DFT results

When Ti₂LaNaO₆ in I4̄2m is calculated with HSE06, the calculated smallest direct gap is 3.625 eV.
We ran r2SCAN+rVV10 on L12 AlFe₃ in Pm3̄m (non-spin-polarized) and found that its calculated energy gap is 0.00 eV. In experiments on AlFe3 (Fm-3m), the band gap is 0 eV (metallic, no gap).
We ran PBE+D3(BJ) on NaSi₂N₃ in Cmc2₁ and found that its volume per atom is 10.6 A^3/atom. In experiments on NaSi2N3 (Cmc21), the volume is 10.59 Å³/atom (293 K, diffraction).
We ran LDA on Ge₂BiIn₃Te₈ in Pm (remark: doubtful: it includes the strain energy of another functional's geometry) and found that its E_f is -0.03 eV/atom.
When Zr₂PbCdS₆ in Pmm2 is calculated with PBEsol (remark: doubtful), the CBM effective mass is 0.45 m₀.
We ran rSCAN on GeSiCSn in Pmm2 and found that its mean density of states in a window of roughly ±0.2 eV centred on E_F is 0.267 states/eV per atom and its average band velocity magnitude at E_F is 8.599 10⁵ m/s.
When a 2D sheet of Cd₂AsI (constrained to the Cd₂AsBr lattice) is calculated with LDA (remark: without LO-TO splitting), the highest-frequency Γ mode without LO–TO splitting is 240 cm-1.
When Rb3CoO3 in P21/c is calculated with r2SCAN, the magnetization M is 0.00 μB per atom.
When AlIn2P2As in I-4m2 is calculated with PBE, the bulk modulus is 62 GPa.
When NiMnNa₂O₄ in I4̄m2 (-2.4% biaxial strain in (100), no Poisson relaxation) is calculated with PBEsol, the ⟨d_NN⟩ is 1.910 Å, the minimum first-shell distance around Ni is 1.849 Å and the distance from Ni to its farthest first-shell neighbor is 1.861 Å.
When GaAs is calculated with GFN1-xTB (tight binding), the shear modulus (VRH average) is 29.88 GPa, the VRH-averaged elastic modulus E is 76.03 GPa, the single-crystal elastic constant C11 is 83.83 GPa, the single-crystal elastic constant C12 is 41.56 GPa and the single-crystal elastic constant C44 is 37.68 GPa. As measured, it has a shear modulus of 48.8 GPa (zincblende, isotropic polycrystal average), a Young's modulus of 120 GPa (zincblende), a C11 of 122.1 GPa (298 K), a C12 of 53.8 GPa (zinc blende, 300 K) and a C44 of 59.4 GPa (zincblende, single crystal, pure).
When Cd₂Fe₃Mn₃ in P6̄m2 is calculated with PET-OMat-S (machine-learned potential), the shear modulus (VRH average) is 28.30 GPa, the VRH-averaged elastic modulus E is 74.93 GPa, the single-crystal elastic constant C11 is 104.1 GPa, the single-crystal elastic constant C12 is 63.18 GPa, the single-crystal elastic constant C13 is 38.12 GPa and the single-crystal elastic constant C33 is 152.4 GPa.
When Sn₂C₃Si₃ in Pm is calculated with r2SCAN, the E_f is 0.72 eV/atom.
When Sn₂Cu₃Ni₃ in Pm is calculated with MACE-MPA-0 (machine-learned potential), the shear modulus (VRH average) is 48.22 GPa and the VRH-averaged elastic modulus E is 129.3 GPa.
We ran PBE on a 2D sheet of VHfS₄ (remark: doubtful: it includes the strain energy of another functional's geometry) and found that its E_f is -1.13 eV/atom.
We ran PBE on Li2BiSbO6 in P4/m (at 12 GPa) and found that its unit-cell edge length a is 5.374 Å, its unit cell dimension c is 3.965 Å, its D_calc is 6.389 g cm⁻³, its ⟨d_NN⟩ is 2.041 Å, its minimum first-shell distance around Li is 2.326 Å and its distance from Li to its farthest first-shell neighbor is 2.326 Å.
We ran SevenNet-l3i5 (machine-learned potential) on Cr₂ThB₆ in Immm (uniaxial [001] strain of -3%, laterally clamped) and found that its strain energy per atom is 13.06 meV per atom and its axial stress under uniaxial loading (tensile positive) is -15.09 GPa.
When RuNbO4 in Cmmm (+2.4% biaxial strain in the (100) plane) is calculated with PBE, the magnetization M is 0.00 μB per atom.
We ran PBE on a 2D sheet of Sb₂Te₃ (+0.8% uniaxial strain along the shortest lattice vector) and found that its strain energy per atom is 0.328 meV per atom and its uniaxial stress (tension positive) is 0.436 N/m.
When beta-Pb3P2O8 in R-3m (+3% biaxial strain in the (11-20) plane) is calculated with rev-vdW-DF2, the volume per atom is 14.0 A^3/atom. As measured, unstrained Pb3P2O8 (C2/c) has a volume of 15.05 Å³/atom (diffraction).
We ran PBEsol on ZrHfGe₂O₈ in P2 (under biaxial strain of -1% in the (100) plane) and found that its calculated smallest direct gap is 3.678 eV.
When Sn₃Ge₃N₈ in R3 is calculated with PET-OMat-S (machine-learned potential), the single-crystal elastic constant C44 is 51.28 GPa.
When 1T-TiSe₂ is calculated with PBE+D3(BJ), the volume per atom is 20.5 A^3/atom. In the lab, it shows a volume of 21.80 Å³/atom (diffraction).
When AlIn₂P₂Sb in Imm2 (under biaxial strain of -2% in the (001) plane) is calculated with WC, the volume per atom is 26.4 A^3/atom.